When Br5 Cl1 Cs2 Ga2 (P1) is calculated with DD-RSH-CAM, the calculated energy gap is 6.0 eV.
When Co3 Fe2 Ge1 (P-3m1) (uniaxially strained by -1% along [0001]) is calculated with MS-PBEl, the density of states within about 0.2 eV of the Fermi energy is 0.396 states/eV per atom, the spin polarization around the Fermi energy is -15.99 % and the largest single-site spin moment (m$_{max}$) is 2.992 Bohr magnetons.
When Ag1 Au2 Y3 (P4/mmm) is calculated with PET-MAD-S 1.6 (machine-learned potential), the C44 is 30.77 GPa, the polycrystalline Poisson's ratio ν (Hill average) is 0.325, the longitudinal wave speed c$_L$ in a polycrystal is 3.553 km/s, the aggregate shear-wave velocity V$_S$ is 1.808 km/s and the elastic-constant Debye temperature T$_D$ is 210.7 K.
We ran HISS on wurtzite boron monophosphide (uniaxially strained by -1.2% along [0001]) and found that its calculated minimum direct band gap is 3.988 eV. Measurements on BP (F-43m) find a smallest direct gap of 4.25 eV (film, photo- and electroreflectance).
When Cu3 Hf1 (Pm-3m) is calculated with rVV10, the atomic volume is 15 Å³/atom.
We ran vdW-DF on chalcopyrite CuBS$_2$ and found that its atomic volume is 15 Å³/atom.
When Cd1 Mg3 O4 (Pmmm) (uniaxially strained by +1.5% along [100]) is calculated with vdW-DF3-opt1, the atomic volume is 11 Å³/atom.
When Au1 Ta1 (P4/nmm) is calculated with GGA-PBEsol, the density of states within about 0.2 eV of the Fermi energy is 0.982 states/eV per atom and the average band velocity magnitude at E$_F$ is 2.927 10⁵ m/s.
When Be1 S4 Zn3 (I-42m) is calculated with GGA-PBEsol, the calculated energy gap is 2.8 eV.
When Bi1 Mg1 Na1 (F-43m) is calculated with AM05 (remark: without LO-TO splitting), the highest-frequency Γ mode without LO–TO splitting is 188 cm⁻¹.
We ran PET-OMat-S (machine-learned potential) on V8Rh (I4/mmm) (+2.4% uniaxial strain along [001], other dimensions held) and found that its lowest zone-centre optic mode frequency (negative when imaginary) is 137.0 cm⁻¹.
When Ca2 Mg1 O3 (P-3m1) is calculated with MACE-MPA-0 (machine-learned potential), the C44 is 78.55 GPa, the polycrystalline Poisson's ratio ν (Hill average) is 0.231, the longitudinal wave speed c$_L$ in a polycrystal is 8.008 km/s, the aggregate shear-wave velocity V$_S$ is 4.737 km/s and the elastic-constant Debye temperature T$_D$ is 671.8 K.
We ran PBEsol+SOC on vanadium tetraphosphide (C2/c) and found that its calculated energy gap is 0.0 eV.
We ran HSE on Ga1 Li2 O4 V1 (I-4) and found that its D$_{calc}$ is 3.718 g/cm3, its avg. NN distance r$_{NN}$ is 1.894 Å, its unit-cell edge length a is 4.467 Å, its c is 8.889 Å and its mean distance between the vanadium site and the 4 closest atoms is 1.896 Å.
We ran LDA on Rh2 Ru1 Zn1 (Cmmm) and found that its calculated energy gap is 0.0 eV.
We ran r2SCAN+rVV10 on Cl6 In2 Zr1 (P-3m1) and found that its m$_h$* (harmonic average over directions) is 0.890 m₀.